With HSE06, we obtain for KLaTa2O7 (Amm2, orthorhombic) a magnetic moment of 0.0 μB per atom.
Calculations on mcbirneyite (Cu3V2O8) (temperature: 300) with HSE06 yield a 4-phonon scattering normalised by total scattering for heat-transporting modes at 300 K (phonon Boltzmann equation, HSE06 hybrid DFT) of 10.0 % and a phonon mean free path at 50% cumulative lattice thermal conductivity at 300 K (BTE, HSE06) of 25.5 nm.
Calculations on Cd2GeSe4 (I-4, tetragonal) with r2SCAN yield an optical dielectric constant calculated with r2SCAN of 7.08.
Calculations on TiO2-II (Pbcn) with r2SCAN yield a magnetic moment of 0.0 μB per atom.
In experiments on NaP (P212121), the volume is 21.60 Å³/atom (diffraction). Calculations on NaP (P212121) with HSE06 yield a V/N of 21 Å^3/atom.
With r2SCAN, we obtain for CuSe2 (Pa-3, cubic) a magnetic moment of 0.0 μB per atom.
Calculations on BiSb3Te6 (R3m, rhombohedral) (temperature: 600, bands: hse06, doping: 19) with Boltzmann transport at a constant relaxation time (r²SCAN's bands fitted to HSE06's, with spin-orbit coupling) yield a thermoelectric power from the band structure alone for 10¹⁹ electrons/cm³ at 600 K of 20 uV/K, a conductivity mass of electrons (n = 10¹⁹ cm⁻³, T = 600 K) of 0.21 m₀, a complexity factor at 600 K under 10¹⁹ cm⁻³ electron doping of 2.7, a maximum n-type power factor at 600 K (τ = 10 fs) of 11.7 μW/(cm K²), a doping-optimised n-type power factor along the most favourable axis at 600 K for a 10 fs scattering time of 39.4 μW/(cm K²) and an n-type power factor anisotropy at 600 K (best-axis peak over worst-axis value at the same doping) of 1.7.
Calculations on ZnInGaO4 (R3m, rhombohedral) with r2SCAN yield a κ_L along a at 300 K (BTE, r2SCAN) of 25.31 W m-1 K-1, a lattice thermal conductivity along the b axis at 300 K (BTE, r2SCAN) of 25.31 W m-1 K-1, a lattice thermal conductivity along [001] at 300 K obtained by solving the BTE with r2SCAN force constants of 16.74 W m-1 K-1, a phonon mean free path at 50% cumulative lattice thermal conductivity at 300 K (BTE, r2SCAN) of 135.3 nm, a mean κ_lat at 300 K with no phonon–isotope scattering (r2SCAN phonon BTE) of 22.94 W m-1 K-1 and a 4ph scattering rate Γ_4ph normalised by the total rate for heat-carrying modes at 300 K (BTE with r2SCAN force constants) of 5.6 %.
Calculations on monoclinic ZnAs2 with Boltzmann equation in r²SCAN yield a ratio of coherence conductivity κ_c to total lattice thermal conductivity κ_L at 300 K (BTE with the r2SCAN functional) of 2.00 %, a κ_L,max/κ_L,min at 300 K (r2SCAN, BTE) of 1.31, a lowest directional κ_L at 300 K (r2SCAN, phonon BTE) of 9.36 W m-1 K-1, a mean fractional phonon linewidth at T = 300 K from r²SCAN Boltzmann transport calculations of 1.00 % and an isotropic average of the lattice thermal conductivity at 300 K at the r2SCAN level of 10.42 W m-1 K-1.
Calculations on high-temperature GeS2 (wavelength: 355, thickness: 2000, diameter: 50, bias: 3, gap: HSE06, bands: semilocal, hole mobility: 10.5) with HSE06, with r²SCAN's spin-orbit correction (remark: with an input set by hand) yield a theoretical energy gap of the photodiode's absorbing layer of 3.47 eV.
Calculations on Fe3Co3Si2 (R3m, rhombohedral) with r2SCAN yield a reflectance contrast between polarisations at 633 nm of 0 points, an imaginary part of the interband dielectric function averaged over 800–2500 nm of 7.3, a volume-normalized absorption cross-section of a small spherical particle in water, averaged over λ = 700–1350 nm of 6.9 μm² per μm³ and a volume-normalized absorption cross-section of a small spherical particle in water, averaged over λ = 400–700 nm of 12.6 μm² per μm³.
Calculations on Co3NiSi8 (Pm-3m, cubic) with r2SCAN yield a fully quasi-harmonic mean linear thermal expansivity at T = 300 K computed with r2SCAN of 8.4 ppm/K and a fraction of the positive contribution to thermal expansion canceled by modes with negative Grüneisen parameters at 300 K (r2SCAN) of 0.00 %.
Calculations on Sr3CaO4 (Pm-3m, cubic) (temperature: 300, grain: 20) with Boltzmann equation in PET-MAD, on a structure that the potential relaxed and DFT didn't yield a mode-averaged relative phonon linewidth ⟨Γ/ω⟩ (MLFF + BTE, 300 K) of 22.00 %.
With r2SCAN, we obtain for a (011) slab of Zn2WO4 (Imm2, orthorhombic) (remark: may be polar) a specific surface energy of 1.4 J/m2.
Calculations on Mg4CdTe5 (P3m1, trigonal) with r²SCAN+rVV10 yield a B_0 of 39 GPa.
Experimentally, Bi4Ti3O12 (phase not stated) has a refractive index of 2.59 (single crystal). With r²SCAN with independent particles and HSE06's gap, at long wavelengths, we obtain for orthorhombic Bi4Ti3O12 (Aea2, orthorhombic) a zero-frequency birefringence at the independent-particle level of 0.062 and a zero-frequency IPA refractive index n(0) of 2.38.